DFT results

[rVV10] cubic perovskite ZrPbO3: G_Hill = 78.82 GPa, isotropic Young's modulus in the Voigt–Reuss–Hill (VRH) scheme = 202.8 GPa, elastic modulus C11 = 300.0 GPa, elastic modulus C12 = 87.33 GPa, elastic modulus C44 = 64.41 GPa [observed: C11 = 180.3 GPa (cubic perovskite, single crystal, paraelectric phase, softened close to the antiferroelectric transition temperature, Brillouin light scattering), C44 = 62.6 GPa (cubic perovskite, single crystal, paraelectric phase, close to the antiferroelectric transition temperature, Brillouin light scattering)]
[PBE+D3(BJ)] NbHfSe4 (space group C2/m, #12): ΔEf = -1.05 eV per atom
[PBEsol] hcp Sc: near-Fermi-level density of states (DOS, window half-width ≈ 0.2 eV) = 1.916 states/eV per atom, Fermi-surface average of vF = 2.446 10⁵ m/s, G_Hill = 34.44 GPa, isotropic Young's modulus in the Voigt–Reuss–Hill (VRH) scheme = 86.10 GPa, elastic modulus C11 = 107.1 GPa, elastic modulus C12 = 38.97 GPa [observed: shear modulus = 29.4 GPa (α, hcp, 300 K), Young's modulus = 74.4 GPa (α, 300 K), C11 = 99.3 GPa (295 K, measured values compiled by Hearmon), C12 = 45.7 GPa (α, hexagonal close-packed, single crystal, 293 K, adiabatic)]
[PBE+D3] cinnabar-type HgO, +1.5% uniaxial strain along [1-100]: mean atomic volume = 16.1 A^3/atom [observed: unstrained HgO (Imm2): volume = 16.13 Å³/atom (diffraction)]
[PBEsol] NiPd2PtSi4 (space group Pm, #6), -1.5% biaxial strain in the (001) plane: longest Ni bond length in the first coordination shell = 2.433 Å, out-of-plane strain normal to (001) = 1.524 %
[HSE06@PBE] Ge2SeS (space group Pmc21), +2.4% biaxial strain in the (001) plane: theoretical minimum direct band gap = 1.862 eV [observed: unstrained Ge2SeS (alloy, Pnma): smallest direct gap = 1.38 eV (polarised absorption and photoreflectance)]
[PBE] Ba2OCl2 (space group Ibam) (remark: doubtful: it includes the strain energy of another functional's geometry): ΔEf = -2.62 eV per atom
[PBEsol] NbTiO4 (space group I-4m2, #119): magnetic moment per atom = 0.10 μB per atom
[PBE] TiAl2SrO6 (space group R32, #155) (remark: doubtful: it includes the strain energy of another functional's geometry): ΔEf = -2.78 eV per atom
[PET-OMat-S (machine-learned potential)] HfZr3N4 (space group C2/m), -1.2% uniaxial strain along [100]: energy difference ΔE with respect to the unstrained lattice = 1.634 meV per atom, uniaxial stress (tension positive) = -3.679 GPa
[LDA] TiS2 (space group Fm-3m, #225), at 4 GPa: DOS(EF) = 1.171 states/eV per atom, Fermi-surface average of vF = 2.425 10⁵ m/s
[MACE-MPA-0 (machine-learned potential)] NbTaLi2O6 (space group C2, #5), +1.5% uniaxial strain along [010]: mean atomic volume = 12.8 A^3/atom
[PBE] WS2, ultrathin sheet, +1% biaxial strain in its plane: energy difference ΔE with respect to the unstrained lattice = 2.761 meV per atom, mean in-plane 2D stress (positive = tensile) = 1.704 N/m
[LDA] AlInScN3 (space group P3m1, #156) (remark: without LO-TO splitting): ω_max(Γ) = 677 cm⁻¹
[HSE03] AlYSc4N6 (space group C2, #5): theoretical minimum direct band gap = 1.995 eV
[LDA] LuLiCs2Cl6 (space group R-3m, #166): hole effective mass (harmonic mean over directions) = 1.713 m₀
[PBEsol] Zn2Cd2S3Se (space group R3m, #160), +1.5% uniaxial strain along [0001]: hole effective mass (harmonic mean over directions) = 0.275 m₀, energy difference ΔE with respect to the unstrained lattice = 1.392 meV per atom, uniaxial stress (tension positive) = 1.420 GPa
[PBE] CsCl-type GaIr: ΔEf = -0.37 eV per atom [observed: formation enthalpy = -86.6 kJ/mol (298 K, direct synthesis calorimetry)]
[MACE-MPA-0 (machine-learned potential)] Mo2KO4 (space group Fd-3m, #227) (remark: not the ground state): mean atomic volume = 15.7 A^3/atom
[LDA] TaNbC2 (space group P4/mmm, #123): Debye temperature ΘD from the average sound velocity = 701.3 K
[PBE] AlInPSb (space group R3m, #160): cell length a = 4.315 Å, cell parameter along the c axis = 21.00 Å, theoretical density = 4.333 g/cm3, mean nearest-neighbour (NN) spacing = 2.510 Å, minimum first-shell distance around In = 2.624 Å, longest In bond length in the first coordination shell = 2.857 Å
[r²SCAN+rVV10] PdBi2 (space group I4/mmm, #139): Debye temperature ΘD from the average sound velocity = 136.5 K [observed: Debye temperature = 138 K (tetragonal beta phase, single crystal, calorimetric, relaxation calorimetry)]
[r2SCAN] SnPbLi2 (space group P4/mmm, #123): theoretical energy gap = 0.00 eV
[PBEsol] MoWSe4, ultrathin sheet, +1% biaxial strain in its plane: energy difference ΔE with respect to the unstrained lattice = 2.484 meV per atom, mean in-plane 2D stress (positive = tensile) = 1.420 N/m